{"formula": "cerium oxide CeO₂", "sg": "I4₁/amd", "xc": "PBE", "calculated lowest direct band-gap energy E_dir [eV]": 1.676, "expt.": "CeO2 (fluorite, Fm-3m): smallest direct gap = 3.37 eV (powder, diffuse reflectance)"}
{"formula": "O5 Sb1 Ta1", "sg": "I4mm", "xc": "PBEsol", "unit-cell parameter a [angstrom]": 5.298, "lattice constant c [angstrom]": 9.260, "theoretical density [g/cm³]": 4.890, "nearest-neighbor distance averaged over all atoms [angstrom]": 1.902}
{"formula": "niobium germanide NbGe", "sg": "Fm3̄m", "xc": "PET-MAD-S 1.6 (machine-learned potential)", "cell volume per atom [Å^3/atom]": 18.0}
{"formula": "HfTiS2Se2", "case": "sheet", "xc": "SCAN", "IP [eV]": 5.88}
{"formula": "intermetallic RhAgCd₂", "sg": "Fm3̄m", "case": "at the lattice parameters of AuAgCd₂", "xc": "PBE", "nearest-neighbor distance averaged over all atoms [angstrom]": 2.934, "mean distance between the rhodium site and the 8 closest atoms [angstrom]": 2.934}
{"formula": "ordered CdSe₀.₅Te₀.₅", "sg": "R3m", "case": "-3.6% biaxial strain in (0001), no Poisson relaxation", "xc": "SevenNet-0 (machine-learned potential)", "total energy per atom referenced to zero strain [meV atom⁻¹]": 22.95, "average in-plane normal stress (+ tensile, − compressive) [GPa]": -3.425}
{"formula": "intermetallic Al₂Co", "sg": "P4/mmm", "xc": "PBEsol", "enthalpy of formation [eV per atom]": -0.42}
{"formula": "ordered Mg₀.₂Zn₀.₈S₀.₈Se₀.₂", "sg": "R3m", "xc": "PBEsol+D3", "effective mass of electrons [mₑ]": 0.17}
{"formula": "ordered InAl₀.₇₅Ga₀.₂₅O₃", "sg": "R3", "xc": "HSE06@PBE", "calculated bandgap [eV]": 3.70}
{"formula": "MgAl2SnO6", "sg": "R32", "xc": "MACE-MPA-0 (machine-learned potential)", "cell volume per atom [Å^3/atom]": 9.9}
{"formula": "2H-SiC", "sg": "P6₃mc", "xc": "GW (G0W0@PBEsol)", "calculated lowest direct band-gap energy E_dir [eV]": 4.952, "expt.": "SiC (3C, F-43m): smallest direct gap = 6.0 eV (298 K)"}
{"formula": "gallium antimonide GaSb", "sg": "I4̄m2", "xc": "LAK", "cell volume per atom [Å^3/atom]": 25.3}
{"formula": "B5NP2As2", "sg": "R3m", "xc": "PET-OMAD-S (machine-learned potential)", "bulk modulus [GPa]": 163}
{"formula": "CsCl-type SiCo", "sg": "Pm-3m", "xc": "LDA", "remark": "doubtful", "mean carrier speed at the Fermi energy [10⁵ m/s]": 2.460}
{"formula": "iron fluoride FeF₂", "sg": "P4₂/mnm", "case": "+2% [110] uniaxial strain", "xc": "PBEsol", "remark": "not the ground state; doubtful", "unit-cell parameter a [angstrom]": 5.052, "expt.": "unstrained FeF2 (P42/mnm): a = 4.694 Å"}
{"formula": "Al3 As2 B1 Sb2", "sg": "Amm2", "xc": "PBEsol", "remark": "without LO-TO splitting", "highest phonon wavenumber at q = 0 (without LO–TO splitting) [cm⁻¹]": 501}